Simulation summary

Within SevenNet-l3i5 (machine-learned potential), NbAs in I41md is found to have a volume of 17.9 Å³ per atom. Experimentally, it has a volume of 17.39 Å³/atom (diffraction).
Within DFT-LDA, a (11-20)-oriented surface of CuZn in R-3m (t<sub>film</sub> = 6.5 Å) is found to have a density of states within about 0.2 eV of the Fermi energy of 0.411 states/eV per atom.
Within r2SCANh, a neutral vacant zinc site in ordered Mg<sub>0.75</sub>Zn<sub>0.25</sub>O in R-3m (32-atom simulation cell) is found to have a calculated max. energy gap near E<sub>F</sub> of 4.773 eV, a calculated E<sub>gap</sub> (HOMO-LUMO) of 0.000 eV, a net spin magnetization integrated over the cell of 2 μB and a highest spin moment of any atom of 0.240 μB.
Within DFT (PBE), Pt2GeSi in Pmc21 is found to have a density of states within about 0.2 eV of the Fermi energy of 0.233 states/eV per atom.
Within HSE03, Al2PSb in R3m is found to have a calculated bandgap energy of 0.93 eV.
HfZrTi<sub>4</sub>N<sub>6</sub> in C2 was studied in SCAN, where its density of states within about 0.4 eV of the Fermi energy equals 0.398 states/eV per atom.
Within DFT (PBE), a neutral lead interstitial in matlockite PbFCl (supercell size: 24 atoms, reference: pure elements) is found to have an E<sub>f</sub> of 4.02 eV.
A two-dimensional crystal of BiTeI (+0.75% in-plane biaxial strain) was studied in r2SCAN meta-GGA, where its calculated max. energy gap near E<sub>F</sub> equals 1.713 eV and its calculated E<sub>gap</sub> (HOMO-LUMO) equals 1.713 eV.
Within HSEsol, a neutral indium-on-aluminum antisite (site 1 of 2) in ScInAl<sub>2</sub>O<sub>6</sub> in R3 (40-atom simulation cell) is found to have a calculated max. energy gap near E<sub>F</sub> of 5.022 eV and a calculated E<sub>gap</sub> (HOMO-LUMO) of 5.022 eV.
A (010) film of Zr3RuW2Si3 (about 12 Å thick ({10-10} on the underlying hexagonal axes), with Ti for the outermost Si) was studied in r2SCAN meta-GGA, where its density of states within about 0.2 eV of the Fermi energy equals 0.797 states/eV per atom.
Within DFT (PBEsol), a (001)-oriented surface of α-Sr<sub>2</sub>VO<sub>4</sub> (t<sub>film</sub> = 12.6 Å) is found to have a density of states within about 0.2 eV of the Fermi energy of 0.357 states/eV per atom, a spin polarisation of the electronic states near the Fermi level of 83.04 % and a highest spin moment of any atom of 0.691 μB.
Within DFT (PBEsol), Heusler TiCo2Sn in Fm-3m is found to have a density of states within about 0.4 eV of the Fermi energy of 0.523 states/eV per atom and a highest spin moment of any atom of 1.013 μB. In the lab, it shows an ordered moment of 1.03 μB (for Co, Moment per Co).
Within DFT (PBEsol), a (110)-oriented surface of Na<sub>2</sub>HF in P4/mmm (t<sub>film</sub> = 4.7 Å) is found to have an electron affinity of 0.72 eV.
A sheet of Hf2TiS3Se3 in Cm (2 layers) was studied in r2SCAN+D3(BJ), where its calculated bandgap energy equals 0.49 eV.
Within r2SCAN meta-GGA, Ta3WC4 in Pm-3m (remark: doubtful) is found to have a density of states within about 0.4 eV of the Fermi energy of 0.350 states/eV per atom.
Within r2SCAN meta-GGA, a sheet of BiI3 is found to have a mean 2D Young's modulus of 12.06 N/m.
Within r2SCAN meta-GGA, a neutral vacant niobium site in AlNbO<sub>4</sub> in Pnc2 (48-atom simulation cell) is found to have a calculated max. energy gap near E<sub>F</sub> of 2.683 eV and a calculated E<sub>gap</sub> (HOMO-LUMO) of 0.000 eV.
Within DFT (PBE), the (001) surface of C54 TiSi2 in Fddd (17.0 Å film) (remark: doubtful: it includes the strain energy of another functional's geometry) is found to have a surface formation energy of 1.91 J m⁻².
BaPbAl<sub>4</sub>Te<sub>8</sub> in P422 was studied in HSE06 hybrid DFT, where its calculated max. energy gap near E<sub>F</sub> equals 2.290 eV and its calculated E<sub>gap</sub> (HOMO-LUMO) equals 2.290 eV.
A (100)-oriented surface of InAlO<sub>3</sub> in C2/m (t<sub>film</sub> = 6.3 Å) was studied in DFT (PBEsol), where its ionization potential (IP) equals 6.78 eV.
Within DFT (PBE), CrMnTe<sub>2</sub> in P4/mmm (remark: without LO-TO splitting) is found to have a maximum zone-center phonon frequency (no LO-TO splitting) of 167 cm⁻¹.
MoC in P6<sub>3</sub>/mmc was studied in DFT (PBE) (remark: doubtful), where its average Fermi velocity equals 3.546 10⁵ m/s.
A neutral vacant palladium site in PdSe in P-3m1 (36-atom simulation cell) was studied in r2SCAN meta-GGA, where its average nearest-neighbor outward relaxation at the defect site equals -0.032 angstrom and its largest displacement magnitude among host-lattice atoms equals 0.096 angstrom.
HfSiC<sub>2</sub> in P3m1 was studied in r2SCAN meta-GGA, where its average electron effective mass equals 0.35 mₑ.
Within HSEsol, a (11-20)-oriented surface of ordered Sn<sub>0.25</sub>Si<sub>0.75</sub>C in R3m (t<sub>film</sub> = 6.4 Å) is found to have a calculated lowest direct bandgap of 1.439 eV.
Neutral oxygen at an interstitial site in Hf<sub>2</sub>Zr<sub>3</sub>MoN<sub>6</sub> in Pm (supercell size: 24 atoms, reference: pure elements) was studied in DFT (PBEsol), where its E<sub>f</sub> equals -0.72 eV.
Substitutional phosphorus on the sulfur site in Na<sub>4</sub>CaCS in P-6m2 (sublattice concentration 1/4) was studied in LAK, where its density of states within about 0.4 eV of the Fermi energy equals 0.222 states/eV per atom.
Ga2Al2PN3 in I-42m was studied in PET-OMat-S (machine-learned potential), where its formation energy equals -0.66 eV atom⁻¹.
Within r2SCAN meta-GGA, a neutral lithium-on-magnesium antisite in Li<sub>2</sub>MgAg<sub>4</sub>Zn in R-3m (32-atom simulation cell) is found to have a density of states within about 0.4 eV of the Fermi energy of 0.291 states/eV per atom.
A two-dimensional crystal of SnPtS<sub>4</sub> in P2/m (number of layers: 2) was studied in PBE+D3(BJ), where its cleaving energy equals 0.44 J m⁻².
Within non-SCC DFTB (tight binding), the (11-20) surface of SiC in P3m1 (6.2 Å film) is found to have a surface formation energy of 2.44 J m⁻². In the lab, SiC (phase not stated) shows a mean surface energy of 2.8 J/m² (ceramic).
Within PBE0@PBE, CsRbMg<sub>2</sub>Br<sub>3</sub>I<sub>3</sub> in P-6m2 is found to have a calculated bandgap energy of 5.17 eV.